Compound & Symmetry & System & measured & Method & Remark & Volume per atom [Å³/atom] \\
\hline
2H-SiGe & - & - & - & LDA & - & 20.6 \\
cubic BTO & - & at 4 GPa, started as I4/mcm & BaTiO3 (Pm-3m) at ambient pressure: volume 12.86 Å³/atom (diffraction) & r2SCAN & - & 12.5 \\
Mg$_{2}$SO$_{4}$ & P2/c & - & - & SevenNet-l3i5 (machine-learned potential) & - & 15.7 \\
AlB$_{7}$N$_{8}$ & P$\bar{6}$m2 & at 3 GPa & - & r²SCAN+D3(BJ) & - & 9.2 \\
MoRuNb & P3m1 & - & - & MACE-MPA-0 (machine-learned potential) & - & 16.0 \\
Sn$_{5}$S$_{3}$Se$_{7}$ & Cm & +1.6% biaxial strain in the (010) plane & - & PBE+D3(BJ) & - & 25.4 \\
Fe2Pt3Ni3 & P4mm & +1.5% biaxial strain in the (001) plane & - & EAM (force field) & - & 12.2 \\
sodium bismuth sulfide & P4/mmm & at 3 GPa & - & SevenNet-l3i5 (machine-learned potential) & - & 22.2 \\
Al$_{2}$Ru & I4/mmm & at 12 GPa & - & PBE & - & 13.2 \\
calcite-type ScBO3 & R-3c & +2.4% biaxial strain in the (0001) plane & unstrained ScBO3 (R-3c): volume 9.93 Å³/atom (diffraction) & MACE-MPA-0 (machine-learned potential) & - & 10.6 \\
LaGdV2O6 & P4/mmm & - & - & r2SCAN & not the ground state & 11.6 \\
Ni$_{5}$Co$_{4}$Fe$_{3}$ & P2/m & - & - & MACE-MPA-0 (machine-learned potential) & - & 11.2 \\
B1 aluminum nitride & - & at 6 GPa & AlN (P63mc) at ambient pressure: volume 10.43 Å³/atom (diffraction) & r2SCAN & - & 8.1 \\
zirconium ditelluride & P$\bar{3}$m1 & +0.75% biaxial strain in the (0001) plane & - & LDA & - & 28.0 \\
Al$_{3}$GaO$_{6}$ & Cm & - & - & PBE & - & 10.0 \\
BiLiO$_{2}$ & R$\bar{3}$m & - & BiLiO2 (Ibam): volume 14.51 Å³/atom (diffraction) & PBE & - & 13.8 \\
Ta$_{3}$Ti$_{3}$C$_{4}$Si$_{2}$ & P3m1 & +1.6% biaxial strain in the (0001) plane & - & PBE & - & 12.8 \\
NiCoGeSi & P2$_{1}$ & +0.8% biaxial strain in the (001) plane & - & WC & - & 11.7 \\
copper(I) oxide & Pn$\bar{3}$m & +1.2% biaxial strain in the (110) plane & unstrained Cu2O (Pn-3m): volume 12.97 Å³/atom (diffraction) & MACE-MPA-0 (machine-learned potential) & - & 13.2 \\
La2SnN2S2 & P-6m2 & - & - & PBEsol & - & 20.0 \\
GeSi$_{2}$ & Cm & +1.5% biaxial strain in the (001) plane & - & Tersoff (force field) & - & 21.2 \\
PdMn & Pm$\bar{3}$m & - & volume 15.63 Å³/atom (diffraction) & LDA & not the ground state & 13.9 \\
AgK$_{5}$Se$_{3}$ & P$\bar{6}$2m & +0.75% biaxial strain in the (0001) plane & - & PBE+D3(BJ) & - & 35.6 \\
BiAu$_{5}$ & R32 & +1.6% uniaxial strain along [1-100] & - & PBE & - & 20.0 \\